DFT results

compound & space group & system & theory & remark & result & experimental value \\
\hline
WMo₃CrC₅ & No. 38 & - & PET-OMat-S (machine-learned potential) & - & V/N 10 Å^3/atom & - \\
LiNaAl₂Se₄ & No. 121 & cell parameters taken from LiAgAl₂Se₄ & TASK & - & electron band mass 0.32 m0 & - \\
V₂SiGe & No. 225 & external pressure of 12 GPa & SCAN & - & calculated bandgap energy 0.0 eV & - \\
Cu₂SnS₂Te & No. 44 & - & optB88-vdW & - & V/N 24 Å^3/atom & - \\
Sr4Te3 & R-3m & - & MACE-MPA-0+D3(BJ) (machine-learned potential) & - & V/N 40 Å^3/atom & - \\
C₆H₄BCl₃N₂Se & No. 12 & - & r2SCAN+D3(BJ) & - & formation enthalpy -0.3 eV atom⁻¹ & - \\
FeC₆Ge₂N₆ & No. 147 & external pressure of 2 GPa & DD-RSH-CAM & doubtful: the cells may differ in a second way, such as a distortion that only some of them made, so their differences needn't come from the stated change & calculated lowest direct bandgap 6.272 eV & - \\
ThSeF2 & Pmmn & on the lattice of ThSF2 & r2SCAN & - & B0 152 GPa & - \\
MnRu5Si4 & P4/mmm & - & MS-B86bl & not the ground state & formation enthalpy -0.6 eV atom⁻¹ & - \\
SrCoPdO₆ & No. 162 & - & optPBE-vdW & doubtful: a missing or small moment may come from starting with too little spin, or none & magnetic moment per atom 0.2 μ_B/atom & - \\
Ba₂Pb₂As₂O & No. 139 & cell parameters taken from Ba₂Ca₂As₂O & MS-PBEl & - & density of states N(E) averaged over approximately EF ± 0.2 eV 0.121 states/eV per atom & - \\
Sb₂O₃ & No. 12 & - & HSE06+D3 & - & median optical transition energy 6.472 eV & - \\
Y₂Al₃Si₂ & No. 12 & biaxial ε∥ = -2.4%, (100) plane & PBEsol & - & density of states N(E) averaged over approximately EF ± 0.2 eV 0.295 states/eV per atom; strain energy per atom 15.46 meV atom⁻¹; average in-plane stress (σxx + σyy)/2 (tensile > 0) -5.655 GPa & - \\
C₂Cl₁₆Si₆ & No. 2 & - & LDA & doubtful & directional harmonic mean hole mass ⟨1/mh*⟩⁻¹ 6.757 m0 & - \\
Ca₃Fe₂O₅F₂ & No. 139 & - & r2SCAN & - & magnetic moment per atom 0.8 μ_B/atom & - \\
GaN & No. 194 & - & rev-vdW-DF2 & - & V/N 16 Å^3/atom & GaN (P63mc): volume 11.52 Å³/atom (diffraction) \\
BaMoPO₆ & No. 149 & - & r2SCAN & - & GH 46.14 GPa; Hill Young's modulus EH 122.5 GPa; single-crystal elastic constant C11 261.0 GPa; single-crystal elastic constant C12 144.9 GPa; single-crystal elastic constant C13 55.50 GPa; single-crystal elastic constant C33 133.7 GPa & - \\
Sr₂TiRuO₆ & No. 123 & P4/mmm ordered phase, 67% dissimilar pairs & PBEsol+DMFT & - & calculated bandgap energy 0.0 eV & - \\
TiNi2Si6 & P-3m1 & -2% biaxial strain in the (0001) plane & r2SCAN & - & V/N 14 Å^3/atom & - \\
Pt₂Ag₃ & No. 139 & - & HSE06 & - & formation enthalpy 0.0 eV atom⁻¹ & - \\
PdCuSn₄ & No. 123 & under uniaxial strain of +1.5% in the [001] direction & r2SCAN & - & a-axis length 4.552 angstrom; c lattice constant 6.509 angstrom; crystal density 7.939 g/cc; mean nearest-neighbour (NN) spacing 2.791 angstrom; d_min(Pd–first shell) 2.808 angstrom; distance from Pd to its farthest first-shell neighbor 2.808 angstrom & - \\
BeZnPb₂As₄ & No. 121 & cell parameters taken from BeZnSn₂As₄ & LDA & - & density of states N(E) averaged over approximately EF ± 0.2 eV 0.076 states/eV per atom & - \\
Mg₃VRh₄ & No. 166 & - & SevenNet-0 (machine-learned potential) & without LO-TO splitting & ω_max(Γ) 297 cm⁻¹ & - \\
rosiaite-type PbSb₂O₆ & - & external pressure of 7.5 GPa & PBEsol & - & minimum optical phonon frequency ω_min at the Γ point (imaginary modes negative) 89.93 cm⁻¹; ⟨ε∞⟩ 4.654; mean long-wavelength refractive index 2.157; optical birefringence (extraordinary minus ordinary) -0.053 & PbSb2O6 (P-31m) at ambient pressure: refractive index 2.092 (at 589 nm, in the basal plane, immersion in Cargille liquids) \\
La2BiAs & P4/mmm & - & PBEsol & - & single-crystal elastic constant C33 149.9 GPa; single-crystal elastic constant C44 21.37 GPa; ν (Hill average) 0.261; polycrystalline longitudinal sound velocity 3.823 km/s; aggregate shear-wave velocity VS 2.173 km/s; elastic-constant Debye temperature TD 226.7 K & - \\
C₈H₆N₂O₂S₄ & No. 2 & external pressure of 1.5 GPa & rVV10 & - & V/N 11 Å^3/atom & C8H6N2O2S4 (P-1) at ambient pressure: volume 12.81 Å³/atom (298 K, diffraction) \\
Pb₃ZnSSe₃ & No. 8 & - & SG4 & - & formation enthalpy -0.5 eV atom⁻¹ & - \\
Zn₇BeSe₇Te & No. 156 & - & HSE06 & - & calculated lowest direct bandgap 1.449 eV & - \\
Cs₄In₄As₃P & No. 1 & - & MACE-MPA-0 (machine-learned potential) & - & V/N 36 Å^3/atom & - \\
Co₂VSi₂ & No. 139 & cell parameters taken from Co₂ZrSi₂ & MS1 & - & density of states N(E) averaged over approximately EF ± 0.2 eV 0.539 states/eV per atom; spin polarization near the Fermi level 27.04 %; maximum local spin moment 1.841 Bohr magnetons & - \\
PdAu & Fd-3m & - & SCAN & doubtful: the k-mesh, or the interpolation on it, may be too coarse & density of states N(E) averaged over approximately EF ± 0.4 eV 0.806 states/eV per atom & - \\
Au₃PS₄ & No. 121 & - & r2SCAN & - & formation enthalpy 0.0 eV atom⁻¹ & - \\